Computed values

PBEsol predicts that SiGe3 (P-6m2) has a mean atomic volume of 22 Å³ per atom. optB88-vdW gives SrAl2HfO6 (P4/mmm) (P = 3 GPa) a theoretical direct gap Eg,dir of 2.732 eV. PET-OMat-S (machine-learned potential) gives Co3Cu4 (R-3m) (+2% biaxial strain in the (0001) plane) a mean atomic volume of 12 Å³ per atom. PBE gives In3GaAs2Sb2 (R3m) (uniaxial strain ε = -1% along [11-20]) an E_strained − E_unstrained of 0.563 meV/atom and a uniaxial stress (tension positive) of -0.600 GPa. GFN1-xTB (tight binding) predicts that W4SSe7 (P3m1) (uniaxial strain ε = -1% along [11-20]) has a mean atomic volume of 18 Å³ per atom. PBEsol gives TaNbO5 (P2/m) (remark: doubtful) a hole effective mass (harmonic mean over directions) of 5.138 m_0. Experiment gives CO2 (Pa-3) a volume of 14.82 Å³/atom (150 K, diffraction). MACE-MPA-0 (machine-learned potential) predicts that CO2 (P6_222) has a mean atomic volume of 9 Å³ per atom. AM05 gives Tl2ClBr (P4mm) (remark: doubtful) an electron effective mass of 0.23 m_0. PBE gives MgHgSe2 (R3m) ((0001) biaxial strain, ε = +1.6%) a lattice parameter a of 4.421 Å, a c lattice constant of 20.79 Å, a D_calc of 5.419 g/cc, an average nearest-neighbour interatomic distance of 2.643 Å, a min. Se–1NN distance of 2.609 Å and a first-shell Se bond distance (max.) of 2.718 Å. r²SCAN gives B2 NiGa an electronic density of states near the Fermi level (within about 0.2 eV) of 0.408 states/eV per atom and a ⟨vF⟩ of 7.296 10⁵ m/s. PBEsol predicts that Mn3Cu3ZnAl5 (P4mm) (uniaxial strain ε = +0.8% along [100]) has an electronic density of states near the Fermi level (within about 0.4 eV) of 0.456 states/eV per atom, a DOS spin polarization near EF of -22.31 %, a largest single-site spin moment (m_max) of 2.291 μ_B, an E_strained − E_unstrained of 0.333 meV/atom and a uniaxial stress (tension positive) of 1.133 GPa. PBE+U predicts that RbMn7O12 (Im-3) has a magnetization M of 1.3 μB per atom. In the lab, unstrained RbCl (Fm-3m) shows a refractive index of 1.494 (powder, at 589 nm, grain immersion in white light). In the lab, unstrained RbCl (rock-salt, Fm-3m) shows an electronic permittivity of 2.18 (300 K). PBEsol predicts that RbCl (Pm-3m) (-2.4% biaxial strain in the (110) plane) has a lowest optical-branch frequency at the BZ center (negative for an imaginary mode) of 96.12 cm^-1, an average high-frequency dielectric constant of 2.797 and a zero-frequency electronic refractive index (directional average) of 1.672. PBEsol predicts that In2GaAlS6 (R3) (R3 ordered phase, 50% dissimilar pairs) has a mean atomic volume of 20 Å³ per atom. MACE-MPA-0 (machine-learned potential) predicts that LaLuO3 (P3m1) ((0001) biaxial strain, ε = +0.5%) has an E_strained − E_unstrained of 0.486 meV/atom and an avg. in-plane stress (+ = tension) of 1.066 GPa. PBE gives Zn3Ag5 (Pm) (constrained to the Au3Ag5 lattice) an electronic density of states near the Fermi level (within about 0.2 eV) of 0.303 states/eV per atom. SCAN gives Fe2SbO5 (I4_1/amd) (remark: doubtful) an electronic density of states near the Fermi level (within about 0.4 eV) of 0.284 states/eV per atom. rev-vdW-DF2 gives HgSbNI2 (Amm2) (remark: doubtful) a b of 10.90 Å. PBE predicts that TaNbSe3 (P2_1/m) (uniaxial strain ε = +1.5% along [010]) has a theoretical band gap of 0.0 eV. PBEsol gives ZrTaAlC (P-3m1) an E_f of -0.6 eV/atom. PBE+D3(BJ) gives an ultrathin sheet of Sn2SO (+2% equibiaxial in-plane strain) (remark: doubtful) an EA of 3.4 eV. PBE+U gives Cs2KMn2F9 (P6_3/mmc) a mean atomic volume of 19 Å³ per atom. PBEsol gives BePbSSe (R3m) a lowest optical-branch frequency at the BZ center (negative for an imaginary mode) of 27.68 cm^-1. r2SCANh gives Li4TaBiV2O12 (R3) ((0001) biaxial strain, ε = +0.8%) (remark: doubtful: it includes the strain energy of another functional's geometry) an E_strained − E_unstrained of 1.539 meV/atom.